compound, space group, case, method, remark, result, experiment
orthorhombic CsTlP₂S₆, "Imm2, no. 44", -1.2% biaxial strain in the (100) plane, GGA-PBEsol, -, longest S bond length in the first coordination shell 2.145 Å; εzz (z normal to the (100) plane) 0.362 %, -
ScRuNi2O6, R3, on the lattice of ScRuFe2O6, GGA-PBE, -, N(E) within ~0.2 eV of EF 0.725 states/eV per atom; spin polarization around the Fermi energy -4.01 %; maximum spin magnetic moment on a single atom 1.341 Bohr magnetons, -
VN, P63/mmc, -, r²SCAN+rVV10, doubtful, average vF 2.564 10⁵ m/s, -
Ag2CdPb, Pmm2, -, SevenNet-l3i5 (machine-learned potential), -, GH 5.30 GPa; VRH-averaged elastic modulus E 15.37 GPa; Poisson's ratio from the Hill-averaged bulk and shear moduli 0.452; polycrystalline longitudinal elastic wave velocity vl 2.463 km s⁻¹; polycrystalline transverse sound velocity 0.733 km s⁻¹; θD from elastic constants 88.02 K, -
BaSiN2, Cmce, +1% uniaxial strain along [010], GGA-PBE, -, lattice parameter a 5.650 Å; cell length b 11.71 Å; unit-cell edge length c 7.631 Å; density 5.090 g/cc; nearest-neighbor distance averaged over all atoms 2.018 Å; shortest N–neighbor distance in the first coordination shell 1.732 Å, "BaSiN2 (Cmce): a = 5.605, b = 11.361, c = 7.585 Å (150 K, diffraction, on the paper's own axes)"
orthorhombic ordered W₀.₅Mo₀.₅N, "Pmc2₁, no. 26", +3% biaxial strain in the (100) plane, optB86b-vdW, -, N(E) within ~0.2 eV of EF 0.519 states/eV per atom; strain energy 39.59 meV per atom; mean in-plane stress σ∥ (positive = tensile) 20.12 GPa, -
TaPtSe4, P2/m, on the lattice of VPtSe4, PBE+D3(BJ), -, N(E) within ~0.2 eV of EF 0.586 states/eV per atom, -
orthorhombic Ta₂NbCN₂, "Ima2, no. 46", -, PET-OMat-S (machine-learned potential), -, K0 291 GPa, -
HfZrC2, R-3m, -, GGA-PBEsol, -, lowest optical phonon frequency at Γ (imaginary shown as negative) 165.4 1/cm, -
rhombohedral IrAg, "R3̄m, no. 166", -, GGA-PBE, -, formation energy from the elements 0.37 eV per atom, -
monoclinic ordered Sn₀.₅Ge₀.₅Se₀.₇₅Te₀.₂₅, "Pm, no. 6", +0.8% uniaxial strain along [010], rev-vdW-DF2, doubtful, longest Sn bond length in the first coordination shell 3.491 Å, -
rock-salt indium monotelluride, -, -, LDA, without LO-TO splitting, top zone-centre optical mode 93 1/cm, -
HfZrO4, Cmmm, -, GGA-PBEsol, without LO-TO splitting, top zone-centre optical mode 784 1/cm, -
monoclinic ordered Ge₀.₂₅Si₀.₇₅, "C2, no. 5", -, GFN1-xTB (tight binding), -, lowest optical phonon frequency at Γ (imaginary shown as negative) 71.41 1/cm, -
hexagonal NbMo₃N₄, "P6̄m2, no. 187", -, PET-MAD-S 1.6 (machine-learned potential), -, stiffness matrix element C44 193.7 GPa, -
tetragonal PbSiGe₂, "P4̄m2, no. 115", -, revPBE, -, N(E) within ~0.2 eV of EF 0.083 states/eV per atom, -
trigonal In₃AlGa₂P₆, "P31m, no. 157", -2% biaxial strain in the (0001) plane, PET-OMat-S (machine-learned potential), -, mean atomic volume 22.9 Å³/atom, -
InBNP, P3m1, -, r²SCAN, -, density 5.100 g/cc; nearest-neighbor distance averaged over all atoms 1.821 Å; lattice parameter a 3.359 Å; unit-cell edge length c 5.686 Å; mean P-site bond distance (CN = 3) 2.069 Å, -
trigonal ordered Cd₀.₅Zn₀.₅S, "P3m1, no. 156", -1% uniaxial strain along [0001], Stillinger-Weber (force field), -, mean atomic volume 22.0 Å³/atom, -
monoclinic Ga₂Al₂N₃P, "Cm, no. 8", -, GGA-PBE, -, lattice parameter a 12.34 Å; cell length b 3.356 Å; unit-cell edge length c 5.800 Å; density 4.121 g/cc; nearest-neighbor distance averaged over all atoms 1.989 Å; angle between the a and c axes of the conventional cell 116.6 degrees, -
LuIn3O6, Cm, -, GGA-PBEsol, -, formation energy from the elements -2.01 eV per atom, -
SrCr3Mn4O12, Im-3, -, PBE+U, -, maximum spin magnetic moment on a single atom 3.850 Bohr magnetons, -
ZB indium(III) phosphide, -, +2% biaxial strain in the (001) plane, rev-vdW-DF2, without LO-TO splitting, top zone-centre optical mode 283 1/cm, "unstrained InP (zinc blende, F-43m): highest zone-centre phonon 302 cm⁻¹ (confocal micro-Raman)"
hexagonal LiC, "P6₃/mmc, no. 194", -, PET-OMat-S (machine-learned potential), -, mean atomic volume 11.4 Å³/atom, LiC (Immm): volume 11.99 Å³/atom (diffraction)
orthorhombic NbW₂MoS₈, "Pmm2, no. 25", -, rev-vdW-DF2, -, formation energy from the elements -1.04 eV per atom, -
orthorhombic SrPbZr₂O₆, "Pmm2, no. 25", -, MACE-MPA-0+D3(BJ) (machine-learned potential), -, mean atomic volume 14.8 Å³/atom, -
ZrGeO4, I-4m2, at 6 GPa, SevenNet-0+D3(BJ) (machine-learned potential), -, lowest optical phonon frequency at Γ (imaginary shown as negative) 135.2 1/cm, -
MgZnS2, R-3m, -, GGA-PBE, -, GH 38.79 GPa; VRH-averaged elastic modulus E 100.3 GPa; stiffness matrix element C11 143.0 GPa; stiffness matrix element C12 55.00 GPa; stiffness matrix element C13 44.50 GPa, -
cubic ordered Hf₀.₂₅Zr₀.₇₅N, "Pm3̄m, no. 221", -, SCAN, -, N(E) within ~0.2 eV of EF 0.311 states/eV per atom, -
orthorhombic ordered Zr₀.₇₅Ti₀.₂₅O₂, "Pmm2, no. 25", -, HSEsol, -, calculated bandgap 4.27 eV, -
orthorhombic ordered In₀.₇₅Al₀.₂₅P₀.₅As₀.₅, "Pmm2, no. 25", +3% biaxial strain in the (001) plane, PBE+D3(BJ), -, strain energy 11.60 meV per atom; mean in-plane stress σ∥ (positive = tensile) 2.384 GPa, -
monoclinic PtPd₃Si₄, "Pm, no. 6", +2.4% biaxial strain in the (010) plane, AM05, -, calculated bandgap 0.00 eV, -